Benchmark for Fe2(C2O4)(HPO4)2·2H2O (P-1)

Volume. Calculations give 10.13 Å³/atom with r2SCAN+U+rVV10 and 10.13 Å³/atom with r2SCAN+rVV10. In the lab it is 10.45 Å³/atom (293 K, diffraction).